First-principles data

Within HSE06, monoclinic W2Cr [C2/m, monoclinic] is found to have a theoretical energy gap of 0.0 eV. trigonal Ti6O [P-31m, trigonal] was studied in r2SCAN-L, where its average DOS within approximately ±0.2 eV of the Fermi level equals 0.738 states/eV per atom. orthorhombic NiTa2Si2 [Immm, orthorhombic] was studied in PBEsol, where its E_f equals -0.7 eV atom⁻¹. Within HSE06, trigonal CdCa2P2 [P3m1, trigonal] is found to have a theoretical minimum direct band gap of 1.425 eV. When CdCa2P2 (Cmc21) is measured, the optical gap is 1.98 eV (at an unstated temperature, by optical measurements). Within PBEsol+D3(BJ), trigonal ScAcTeO6 [P312, trigonal] is found to have a volume of 14 Å^3/atom. orthorhombic Zn2Ag2Cu2Y [Imm2, orthorhombic] was studied in PBEsol, where its average DOS within approximately ±0.4 eV of the Fermi level equals 0.420 states/eV per atom, its G_VRH equals 31.60 GPa, its polycrystalline Young's modulus (Hill) equals 86.43 GPa, its highest Gamma-point phonon wavenumber of the calculated cell equals 245.5 cm⁻¹, its formation energy referenced to the I4/mmm phases of YCu4Zn2 and YAg4Zn2 equals 26.68 meV atom⁻¹ and its Voigt-Reuss-Hill Poisson ratio ν_VRH equals 0.368. tetragonal TlNa2PO4 [I-42m, tetragonal] was studied in PBEsol, where its volume equals 14 Å^3/atom. Within PBEsol, orthorhombic CoPtGeSi [Pmn2_1, orthorhombic] is found to have a θD from the mean sound velocity of 398.1 K. trigonal CaSrS2O8 [P-3m1, trigonal] was studied in HSE06, where its theoretical minimum direct band gap equals 7.138 eV. Within PBEsol, trigonal ScLiTe2 [P-3m1, trigonal] (remark: without LO-TO splitting) is found to have a highest phonon wavenumber at q = 0 (without LO–TO splitting) of 317 cm⁻¹. monoclinic BeBaGeO4 [Cm, monoclinic] (cell parameters taken from BaBeSiO4) was studied in PBEsol, where its softest optical mode frequency at q = 0 (negative if unstable) equals -43.62 cm⁻¹, its orientationally averaged electronic relative permittivity εr,∞ equals 3.293 and its polarization-averaged long-wavelength refractive index equals 1.815. Within PET-OMat-S (machine-learned potential), Au2Ni2AsP [P4mm] is found to have a softest optical mode frequency at q = 0 (negative if unstable) of 28.37 cm⁻¹. monoclinic NaRbI2O6 [Pm, monoclinic] was studied in r2SCAN+rVV10, where its orientationally averaged effective hole mass (harmonic average) equals 0.609 m_0. δ-Pd2Al3 [P-3m1] (at 3 GPa) was studied in PBEsol, where its average DOS within approximately ±0.2 eV of the Fermi level equals 0.230 states/eV per atom. tetragonal BiZnBaF [P4/nmm, tetragonal] was studied in LDA, where its volume equals 23 Å^3/atom. Within PBEsol, tetragonal In6P5As [P-4m2, tetragonal] (remark: doubtful) is found to have a phonon thermal conductivity along the c-axis at 300 K of 24.82 W m-1 K-1. trigonal Zn2HgCdSe4 [P3m1, trigonal] (pressurized to 6 GPa) was studied in HSE06, where its theoretical energy gap equals 1.3 eV. monoclinic Rb2HSeI [P2_1/m, monoclinic] was studied in r2SCAN, where its εs equals 5. monoclinic Al6P3SbAs2 [Cm, monoclinic] was studied in MACE-MPA-0 (machine-learned potential), where its G_VRH equals 36.10 GPa, its polycrystalline Young's modulus (Hill) equals 94.24 GPa, its Voigt-Reuss-Hill Poisson ratio ν_VRH equals 0.305, its hardness (Vickers, empirical estimate) equals 5.451 GPa, its polycrystalline P-wave velocity equals 6.360 km s⁻¹ and its speed of sound (shear waves, polycrystal) equals 3.367 km s⁻¹. orthorhombic ordered Ge0.75Si0.25 [Pmma, orthorhombic] (+3% (010) biaxial strain) was studied in rVV10, where its volume equals 24 Å^3/atom. Within r2SCAN, Ba4RhAsBr2 [P2/m] is found to have a lattice parameter along the a axis of 8.042 angstrom, a length of lattice vector b of 4.659 angstrom, a c lattice constant of 8.360 angstrom, a theoretical density of 4.968 g/cc, a mean distance to the closest neighbouring atom of 3.214 angstrom and a lattice angle β of the conventional cell of 108.8 deg. Within LDA, tetragonal InAuAgY [I-4m2, tetragonal] is found to have a volume of 20 Å^3/atom. trigonal Pt3SSe2Te3 [P3m1, trigonal] (uniaxial ε_[1-100] = +3%, ε⊥ = 0) was studied in rVV10, where its softest optical mode frequency at q = 0 (negative if unstable) equals 22.07 cm⁻¹. Within evGW@r2SCAN, zinc-blende aluminium nitride ([110]–[001] shear strain: +2.25%) is found to have a theoretical minimum direct band gap of 6.667 eV. Experiment gives AlN (F-43m) a smallest direct gap of 5.93 eV (film, spectroscopic ellipsometry). Within PBEsol, monoclinic ZrHf3Y4Sb4 [C2/m, monoclinic] is found to have a polycrystalline P-wave velocity of 4.235 km s⁻¹, a speed of sound (shear waves, polycrystal) of 2.354 km s⁻¹ and a θD from the mean sound velocity of 269.9 K. trigonal Nb2Ta2CN [P3m1, trigonal] (+1% (11-20) biaxial strain) was studied in PBEsol (remark: without LO-TO splitting), where its highest phonon wavenumber at q = 0 (without LO–TO splitting) equals 654 cm⁻¹. orthorhombic ZnHgCd2Te2SeS [Pmm2, orthorhombic] was studied in SevenNet-l3i5 (machine-learned potential), where its E_f equals -0.4 eV atom⁻¹. orthorhombic Ni2Cr [Cmcm, orthorhombic] was studied in PBEsol, where its softest optical mode frequency at q = 0 (negative if unstable) equals 171.3 cm⁻¹. hexagonal SnAgNi2 [P6_3/mmc, hexagonal] (cell parameters taken from Ni2InSn) was studied in PBEsol, where its ab-plane electron-phonon resistivity at 300 K equals 10.72 μΩ·cm, its 300 K lattice-scattering resistivity along c equals 19.67 μΩ·cm, its electron-phonon mass enhancement parameter λ equals 0.339 and its electron mean free path λ (300 K) equals 7.462 nm. trigonal Cu3RbSSe [P3m1, trigonal] was studied in HSE06, where its θD from the mean sound velocity equals 155.0 K. rock-salt gallium monotelluride (uniaxial [111] strain of -2%) was studied in HISS+SOC, where its volume equals 25 Å^3/atom. In the lab, unstrained GaTe (C2/m) shows a volume of 29.94 Å³/atom (diffraction). trigonal ZnCd2Te3 [P3m1, trigonal] (+1% (0001) biaxial strain) was studied in PBEsol, where its strain energy equals 1.518 meV atom⁻¹ and its average in-plane stress (tensile positive) equals 0.752 GPa.